DFT results

CrTiWN3 [P3m1] by DFT (r2SCAN) (remark: doubtful) => density of states within about 0.4 eV of the Fermi level 0.729 states/eV per atom
Nb2W2S5TeSe2 [Pm] by GFN1-xTB (tight binding) (remark: doubtful: it relaxed to a cell whose proportions differ from the given one's by over 8%) => density of states within about 0.4 eV of the Fermi level 0.455 states/eV per atom
B$_{6}$N$_{5}$Sb [Amm2] by DFT (r2SCAN) => density of states within about 0.4 eV of the Fermi level 0.126 states/eV per atom
Hf3Nb3CrN7 [Cm], +0.75% biaxial strain in the (010) plane by DFT (PBE) => density of states within about 0.4 eV of the Fermi level 0.332 states/eV per atom
WMo$_{2}$VSe$_{8}$ [Pm] by r2SCAN+D3(BJ) => density of states within about 0.4 eV of the Fermi level 0.351 states/eV per atom
ThCr2Si2-type LaCo$_{2}$P$_{2}$, spins alternating (001) planes by DFT (PBEsol) => density of states within about 0.4 eV of the Fermi level 0.783 states/eV per atom, largest spin moment on one atom 0.291 μB, energy relative to the ferromagnetic start 0.38 meV per Co atom; vs measured: LaCo2P2 (I4/mmm): ordered moment 0.44 μB (for Co, by neutron diffraction, on a polycrystal)
Ta$_{3}$VS$_{10}$ [Pm] by DFT (LDA) => density of states within about 0.4 eV of the Fermi level 0.397 states/eV per atom
TiIr$_{3}$Al$_{8}$ [Cmmm] by SCAN => density of states within about 0.4 eV of the Fermi level 0.336 states/eV per atom
NbTi5O12 [C2/m], -0.8% biaxial strain in the (001) plane by DFT (PBEsol) (remark: doubtful: the average over energy may be far from the value at the Fermi level itself, and can even change the other way) => density of states within about 0.4 eV of the Fermi level 0.274 states/eV per atom
Al$_{3}$B$_{5}$N$_{4}$P$_{4}$ [Cm] by DFT (r2SCAN) (remark: doubtful: the average over energy may be far from the value at the Fermi level itself, and can even change the other way) => density of states within about 0.4 eV of the Fermi level 0.124 states/eV per atom
WMnCo$_{2}$P$_{2}$ [Pmn2$_{1}$], +2% biaxial strain in the (100) plane by DFT (PBEsol) => density of states within about 0.4 eV of the Fermi level 0.729 states/eV per atom, spin polarisation near the Fermi level 3.63 %, largest spin moment on one atom 2.783 μB, energy relative to the unstrained cell 7.848 meV/atom, mean in-plane stress, positive in tension 5.501 GPa
TiZr$_{5}$N$_{6}$ [P$\bar{6}$m2] by optB88-vdW => density of states within about 0.4 eV of the Fermi level 0.306 states/eV per atom
VO2 [I4/mmm], +1% biaxial strain in the (100) plane, other dimensions held by DFT (r2SCAN) => density of states within about 0.4 eV of the Fermi level 0.322 states/eV per atom, spin polarisation near the Fermi level 98.31 %, largest spin moment on one atom 1.055 μB, energy relative to the unstrained cell 2.444 meV/atom, mean in-plane stress, positive in tension 1.894 GPa
Fe$_{5}$B$_{2}$Si [I4/mcm] by revTPSS => density of states within about 0.4 eV of the Fermi level 0.741 states/eV per atom, spin polarisation near the Fermi level -38.85 %, largest spin moment on one atom 2.223 μB
RuCoCu4Al6 [P2/m] by DFT (PBEsol) => density of states within about 0.4 eV of the Fermi level 0.432 states/eV per atom
HfRu$_{2}$IrO$_{8}$ [C2/m], +2.4% uniaxial strain along [100] by SCAN => density of states within about 0.4 eV of the Fermi level 0.590 states/eV per atom
zeta-Mn2N [Pbcn] by DFT (LDA) => density of states within about 0.4 eV of the Fermi level 1.065 states/eV per atom, spin polarisation near the Fermi level 8.47 %, largest spin moment on one atom 1.657 μB; vs measured: ordered moment 1.4 μB (ξ-Fe2N type, for Mn, 230 K, neutron diffraction)
TaTi3Se8 [P-3m1] by DFT (r2SCAN) => density of states within about 0.4 eV of the Fermi level 0.321 states/eV per atom
CuZnO2 [P3m1], at 10 GPa by DFT (PBE) => density of states within about 0.4 eV of the Fermi level 0.564 states/eV per atom
ordered TiGe$_{0.25}$Si$_{1.75}$ [C2], -3.6% uniaxial strain along [010] by DFT (r2SCAN) => density of states within about 0.4 eV of the Fermi level 0.326 states/eV per atom
HfZr$_{3}$Ru$_{2}$N$_{6}$ [P$\bar{3}$m1] by DFT (PBE) => density of states within about 0.4 eV of the Fermi level 0.444 states/eV per atom
PdSbI [Pca2$_{1}$], -4.5% biaxial strain in the (001) plane, other dimensions held by rev-vdW-DF2 => density of states within about 0.4 eV of the Fermi level 0.521 states/eV per atom, energy relative to the unstrained cell 46.06 meV/atom, mean in-plane stress, positive in tension -7.110 GPa
CrTiCN [Cm], +2.4% uniaxial strain along [010] by revPBE => density of states within about 0.4 eV of the Fermi level 0.260 states/eV per atom, largest spin moment on one atom 1.931 μB
Sn$_{3}$MoSe$_{4}$Te$_{4}$ [P3m1] by rev-vdW-DF2 => density of states within about 0.4 eV of the Fermi level 0.511 states/eV per atom
IrPtSi2 [Pmm2], on the lattice of IrNiSi2 by DFT (PBE) => density of states within about 0.4 eV of the Fermi level 0.271 states/eV per atom
Ti$_{2}$HfO$_{5}$ [Cm], +2.4% biaxial strain in the (001) plane by GFN1-xTB (tight binding) => density of states within about 0.4 eV of the Fermi level 0.963 states/eV per atom, energy relative to the unstrained cell 8.357 meV/atom, mean in-plane stress, positive in tension 4.152 GPa
NiAuAg$_{6}$In$_{4}$ [Cm], +1% biaxial strain in the (010) plane by rev-vdW-DF2 => density of states within about 0.4 eV of the Fermi level 0.360 states/eV per atom
ordered Zr$_{0.125}$Ti$_{0.875}$Si [Amm2] by DFT (PBE) => density of states within about 0.4 eV of the Fermi level 0.587 states/eV per atom
In5Bi3 [I4/mcm] by DFT (PBE) => density of states within about 0.4 eV of the Fermi level 0.531 states/eV per atom
Zn$_{6}$SeTe$_{5}$ [Cmmm] by DFT (LDA) => density of states within about 0.4 eV of the Fermi level 0.453 states/eV per atom
ordered Si$_{0.5}$Ge$_{0.25}$Sn$_{0.25}$ [Cm], +1% uniaxial strain along [100], other dimensions held by DFT (PBEsol) => density of states within about 0.4 eV of the Fermi level 0.124 states/eV per atom, energy relative to the unstrained cell 0.772 meV/atom, uniaxial stress, positive in tension 1.101 GPa
SnPt$_{3}$Se$_{8}$ [C2/m], +2% biaxial strain in the (100) plane, other dimensions held by PBE+D3(BJ) => density of states within about 0.4 eV of the Fermi level 0.230 states/eV per atom, energy relative to the unstrained cell 10.87 meV/atom, mean in-plane stress, positive in tension 3.985 GPa